Calculated properties

| crystal | space group | case | functional | remark | calculated minimum vertical band gap [eV] | experiment |
|---|---|---|---|---|---|---|
| LaCu₂InO₄ | #164 | - | GGA-PBEsol | - | 0.536 | - |
| Ti₂PdS₆ | #2 | sheet, 2 layers thick | HSE06+D3 | - | 1.372 | - |
| germanium(IV) oxide | #62 | - | r²SCAN | doubtful: it relaxed to a cell whose proportions differ from the given one's by over 8% | 3.739 | GeO2 (rutile, P42/mnm): band gap 4.68 eV |
| (1 0 0) In₄AlAs₂Sb₃ surface | #44 | 6.6 Å thick film | HSE | - | 1.144 | - |
| InRhBr₆ | #5 | - | TASK | - | 2.136 | - |
| CaLaAsSe | R3m | (11-20) surface, 10.7 Å film | HISS | - | 1.372 | - |
| (0 0 1) RbHgSbSe₃ surface | #14 | 8.4 Å thick film | HSE | - | 2.450 | - |
| beta-diboron trioxide | #36 | - | HISS | - | 11.99 | - |
| caesium hexafluoroplatinate(IV) | #164 | (112̄0) slab, 9.3 Å thick film | HSE03 | - | 4.124 | - |
| (1 0 0) RaFAt surface | #129 | 9.6 Å thick film | GGA-PBEsol | - | 2.775 | - |
| (1 0 0) NaHgPS₄ surface | #82 | 6.3 Å thick film | HISS | - | 3.881 | - |
| CdAt₂ | #166 | sheet, 4 layers thick | LAK | - | 1.898 | - |
| TlSbO4 | Cmmm | - | WC | doubtful: the gap is so narrow that the bands may be crossed or inverted | 0.147 | - |
| (112̄0) Cd₄SnS₃Te₂ surface | #160 | 4.1 Å thick film | HSE | - | 2.750 | - |
| CaSnTeO₆ | #149 | - | rMS-RPBEl | - | 3.626 | - |
| HRhS₂ | #31 | sheet, 3 layers thick | TM | - | 0.692 | - |
| RbMgRhCl6 | P312 | - | LDA | - | 1.820 | - |
| ZrMoSe₄ | #8 | sheet, 2 layers thick | r2SCAN+D3(BJ) | - | 0.415 | - |
| orthorhombic BaCu₂Se₂ | - | - | HSE12s | - | 1.773 | optical gap 1.8 eV (roughly, at room temperature, by optical transmission and diffuse reflectance, on a polycrystal) |
| CdZrF6 | Fm-3m | - | GW (G₀W₀@r2SCAN) | - | 9.986 | - |
| Tl₄InI₅ | - | (010) film, thickness ≈ 10 Å, Ag substituted for the outermost In | HISS | - | 2.709 | - |
| In2TeSe | P-3m1 | sheet, 1 layer | HSE06+D3(BJ) | - | 1.912 | - |
| (112̄0) YCu₃P₂ surface | #164 | 3.9 Å thick film | r2SCAN+rVV10 | - | 0.763 | - |
| Pb₂SSe | #31 | - | r²SCAN | - | 0.690 | PbS0.5Se0.5 (alloy, Fm-3m): band gap 0.33 eV (300 K) |